DFT results

With GGA-PBEsol, we obtain for Sr3HfZr2O9 (P4/mmm, no. 123) a computed minimum direct band gap of 3.634 eV.

With r²SCAN, we obtain for cubic BaF2 (Fm-3m, no. 225) a total (electronic + ionic) dielectric constant of 8. As measured, it has a static permittivity of 7.2.

With PET-MAD-S 1.6 (machine-learned potential), we obtain for Ta4CN (P312, no. 149) (remark: without LO-TO splitting) a highest Γ-point phonon frequency of 683 cm-1.

With GGA-PBEsol, we obtain for SrEuTi2O6 (Fm-3m, no. 225) (at p = 6 GPa) a density of states at the Fermi energy of 0.413 states/eV per atom, an electron spin polarization in an energy window around EF of 64.39 % and a maximum site-projected spin moment of 6.462 μB.

With GLLB-SC, we obtain for Li4SiGeO6 (Cm, no. 8) (uniaxial strain ∥ [001]: -1.2%) (remark: doubtful: the differences between the cells may be largely numerical noise or rounding) an average electron effective mass of 0.65 mₑ.

With HSE06@PBE, we obtain for GaAl2Sb3 (P3m1, no. 156) a computed bandgap energy of 1.1 eV.

Calculations on Cs2TiWBr6 (P-3m1, no. 164) with GGA-PBEsol yield a heat of formation of -1.2 eV per atom.

Calculations on a 2D sheet of GeTe (strained +1.5% along both in-plane axes) with HSE06@PBE yield an ionization energy of 4.3 eV.

With GGA-PBEsol, we obtain for B1 RbH (-0.75% biaxial strain parallel to (001)) a hole effective mass mh* harmonically averaged over directions of 0.800 mₑ, a total energy per atom referenced to zero strain of 0.509 meV per atom and an average in-plane stress (σxx + σyy)/2 (tensile > 0) of -0.245 GPa.

With r²SCAN, we obtain for In3Al2As5 (Cm, no. 8) (-1.5% biaxial strain parallel to (001)) a computed minimum direct band gap of 0.979 eV.

Calculations on CdSiO3 (Pmn21) (at 2 GPa) with HSE06 yield a computed minimum direct band gap of 3.426 eV. Experiment gives CdSiO3 (P21/c) at ambient pressure a band gap of 5.1 eV (powder, 10 K, synchrotron UV-VUV luminescence excitation edge).

With PET-MAD-S 1.6 (machine-learned potential), we obtain for In4AlN2Sb3 (R3m, no. 160) a C44 of 22.63 GPa.